formula, space group, case, theory, remark, result, experiment
monoclinic zinc diarsenide, -, on the r2SCAN structure, mBJ, -, calculated E_g 0.80 eV, band gap 0.92 eV
YAg2, I4/mmm, -, revPBE, -, length of lattice vector a 3.785 Å; lattice parameter c 9.344 Å, "a = 3.701, c = 9.201 Å (MoSi2 type)"
GdFe3(BO3)4 (gadolinium iron borate), "R32, no. 155", -, B3LYP, -, compression modulus 172 GPa, -
haydeeite (Cu3Mg(OH)6Cl2), -, -, optB88-vdW, -, calculated minimum vertical gap between the valence and conduction bands 0.88 eV, -
rock-salt nickel oxide, -, -, BLYP, without LO-TO splitting, highest optical phonon frequency at Γ 302 cm-1, "highest zone-centre phonon 399 cm⁻¹ (at room temperature, by infrared reflectivity, on a single crystal)"
Li2MoO4, R-3, -, PBE+U, -, "sound velocity, longitudinal 4.77 km s⁻¹; transverse speed of sound 2.49 km s⁻¹; Debye temperature 341 K", -
CsNbB2O6, "Pmn21, no. 31", -, HSE, -, calculated minimum vertical gap between the valence and conduction bands 5.36 eV, -
In2BP3O12, "P63/m, no. 176", -, GGA-PBE, -, length of lattice vector a 8.322 Å; lattice parameter c 7.906 Å, "a = 8.17, c = 7.737 Å (293 K, diffraction)"
CaC2-type LuC2, I4/mmm, -, rev-vdW-DF2, -, formation energy per atom -0.24 eV atom⁻¹, formation enthalpy -117 kJ/mol (298 K)
akimotoite (magnesium metasilicate), "R-3, no. 148", -, SCAN, -, length of lattice vector a 4.722 Å; lattice parameter c 13.510 Å, "a = 4.728, c = 13.559 Å (ilmenite type)"
titanite-type CaSi2O5, -, -, PBE+D3, -, volume per atom 10.1 Å³ per atom, volume 10.00 Å³/atom (diffraction)
V (vanadium), "Im-3m, no. 229", -, BLYP, -, compression modulus 170 GPa, bulk modulus 156 GPa (bcc)